Simulation summary

crystal  space group  case  method  remark  result  lab value
B2NAs  #115  biaxial ε_∥ = -2%, (001) plane  GGA-PBEsol  -  shear modulus (Hill average) 182.9 GPa; Young's modulus (Hill average) 434.5 GPa; elastic constant C11 490.3 GPa; elastic constant C12 73.71 GPa; elastic constant C13 118.2 GPa; elastic constant C33 491.6 GPa  -
cubic aluminum monophosphide  -  biaxially strained by +1% in the (001) plane, cell otherwise fixed  GGA-PBEsol  doubtful: the result may have an error that comes from the set-up or the analysis  mean electron mass 0.33 m_e  -
TiWAl6  #123  -  r²SCAN  -  density of states within about 0.2 eV of the Fermi level 0.256 states/eV per atom; shear modulus (Hill average) 106.0 GPa; Young's modulus (Hill average) 252.6 GPa; elastic constant C11 238.6 GPa; elastic constant C12 117.1 GPa; elastic constant C13 57.13 GPa  -
RuO2  P42/mnm  +0.75% uniaxial strain along [110]  LDA  -  density of states within about 0.2 eV of the Fermi level 0.581 states/eV per atom; energy relative to the unstrained cell 0.699 meV/atom; uniaxial stress, positive in tension 3.479 GPa  -
BN  P-6m2  -  GW (G₀W₀@PBE)  -  calculated band gap 6.0 eV  optical gap = 6.04 eV (deep-UV cryogenic micro-photoluminescence of the exciton)
AgAl3  #164  -  SevenNet-0 (machine-learned potential)  -  energy of formation 0.0 eV/atom  -
W2GeSi3  P4mm  -  GGA-PBEsol  -  bulk modulus 221 GPa  -
TiSi2C3  #156  -  PET-OMat-S (machine-learned potential)  without LO-TO splitting  top optical phonon 795 cm-1  -